Formula & Space group & System & Method & Remark & Result & lab value \\
\hline
skutterudite Sn$_{3}$Ir$_{2}$Te$_{3}$ & - & elements: metals & r2SCAN+rVV10 & - & E$_{form}$ of the lowest-energy stoichiometric antisite pair 1.04 eV & - \\
monoclinic ZnSc$_{4}$Ga$_{2}$GeS$_{12}$ & P2$_{1}$ & - & HSE06 hybrid DFT & - & calculated band gap E$_{g}$ 2.74 eV & - \\
Mg3Nb6O11 & P-3m1 & (0001) surface & r2SCAN meta-GGA & - & γ$_{surf}$ 1.62 J/m^2 & - \\
KLiNb2O4 & R-3m & - & r2SCAN meta-GGA & - & atomic volume 11.1 Å³ per atom & - \\
tetragonal ScPt$_{4}$Zn$_{3}$ & P4/mmm & - & r2SCAN meta-GGA & - & bulk modulus 184 GPa & - \\
cubic Lu$_{2}$Ac$_{3}$Al$_{3}$O$_{12}$ & Ia-3d & - & r2SCAN meta-GGA & - & density ρ 7.67 g cm⁻³; energy relative to competing phases 52 meV atom⁻¹; E$_{coh}$ per atom 6.82 eV per atom & - \\
Cu2GaAlO4 & Pc & - & HSE06 hybrid DFT & - & calculated direct band gap 1.47 eV; density ρ 5.19 g cm⁻³; energy relative to competing phases 145 meV atom⁻¹ & - \\
cubic W$_{3}$Al & Fm-3m & - & r2SCAN meta-GGA & - & magnetic moment per atom 0.00 μ_B/atom & - \\
monoclinic In$_{3}$SbS$_{6}$ & P2$_{1}$/m & - & HSEsol & - & calculated band gap E$_{g}$ 2.25 eV & - \\
triclinic La$_{6}$CuW$_{2}$O$_{13}$Cl$_{5}$ & P-1 & - & HSE06 hybrid DFT & - & calculated band gap E$_{g}$ 3.26 eV & - \\
monoclinic Ni$_{26}$Pt$_{5}$AuGe$_{31}$B & Pm & - & r2SCAN meta-GGA & - & atomic volume 13.8 Å³ per atom & - \\
orthorhombic CoRuP$_{2}$ & Pmc2$_{1}$ & - & r2SCAN meta-GGA & - & magnetic moment per atom 0.00 μ_B/atom & - \\
orthorhombic OsSeS (110) surface & Pmn2$_{1}$ & - & r2SCAN meta-GGA & - & γ$_{surf}$ 1.12 J/m^2 & - \\
triclinic CsRbPdGe$_{2}$ (011) surface & P-1 & - & r2SCAN+rVV10 & - & work function Φ 1.50 eV & - \\
tetragonal inverse spinel Mg$_{2}$SnO$_{4}$ & - & - & HSE06 hybrid DFT & - & calculated band gap E$_{g}$ 4.79 eV & - \\
hexagonal Th$_{3}$IrIn$_{5}$ & P-62m & - & r2SCAN meta-GGA & - & bulk modulus 87 GPa & - \\
rhombohedral Cu$_{3}$Ti$_{3}$O$_{8}$ & R-3m & - & r2SCAN meta-GGA & - & calculated band gap E$_{g}$ 0.00 eV & - \\
rhombohedral ZnBeSiO$_{4}$ & R3 & - & r2SCAN meta-GGA & - & stabilisation energy of the self-trapped hole relative to the delocalised hole 0.83 eV; energy of the self-trapped hole level above the valence band maximum 2.18 eV & - \\
tetragonal CsRh$_{3}$O$_{6}$ (110) surface & P-4 & - & RPBE & - & O adsorption energy (RPBE) 1.98 eV & - \\
triclinic Cs$_{2}$Sb$_{2}$As$_{4}$Te & P-1 & - & r2SCAN+rVV10 & - & atomic volume 39.0 Å³ per atom & - \\
FeCoAlGe & F-43m & - & r2SCAN meta-GGA & - & ΔH$_{f}$ -0.13 eV per atom & - \\
Y10Ga2TeS7 & Pm & (010) surface & r2SCAN meta-GGA & on the Y5GaS4 side of (010), with the saddle 0.25 eV below the gas & DFT-r2SCAN reaction barrier for NH$_{3}$ dissociation starting from the free molecule and clean surface 0.00 eV & - \\
tetragonal Pr$_{2}$PdO$_{4}$ & I4/mmm & - & r2SCAN meta-GGA & - & atomic volume 14.5 Å³ per atom & - \\
cubic CaLaPd$_{6}$B (110) surface & F-43m & - & r2SCAN meta-GGA & - & work function Φ 3.85 eV & - \\
hexagonal NiPt (10-12) surface & P6$_{3}$/mmc & - & r2SCAN meta-GGA & - & γ$_{surf}$ 1.75 J/m^2 & - \\
monoclinic Mg$_{2}$As$_{2}$O$_{7}$ (12-2) surface & P2$_{1}$/c & - & r2SCAN meta-GGA & - & γ$_{surf}$ 0.92 J/m^2 & - \\
Heusler Pd$_{2}$MnIn (331) surface & - & - & r2SCAN meta-GGA & - & work function Φ 4.25 eV & - \\
orthorhombic Li$_{3}$NbO$_{4}$ & Pmn2$_{1}$ & - & r2SCAN meta-GGA & - & atomic volume 11.2 Å³ per atom & Li3NbO4 (C2/m): volume 9.48 Å³/atom (300 K, diffraction) \\
rhombohedral Li$_{4}$Zn$_{3}$S$_{5}$ & R3m & - & r2SCAN meta-GGA & - & G 24 GPa; Young's modulus (Y) 63 GPa & - \\
CaMg2Zn12GeF32 & C2 & - & r2SCAN+rVV10 & - & ΔH$_{f}$ -2.83 eV per atom & - \\
double perovskite Sr$_{2}$AlTaO$_{6}$ & - & - & r2SCAN meta-GGA & - & density ρ 6.74 g cm⁻³; energy relative to competing phases -55 meV atom⁻¹; E$_{coh}$ per atom 6.57 eV per atom & - \\
triclinic Si$_{4}$O$_{7}$S$_{2}$ & P1 & - & r2SCAN meta-GGA & - & calculated direct band gap 2.45 eV & - \\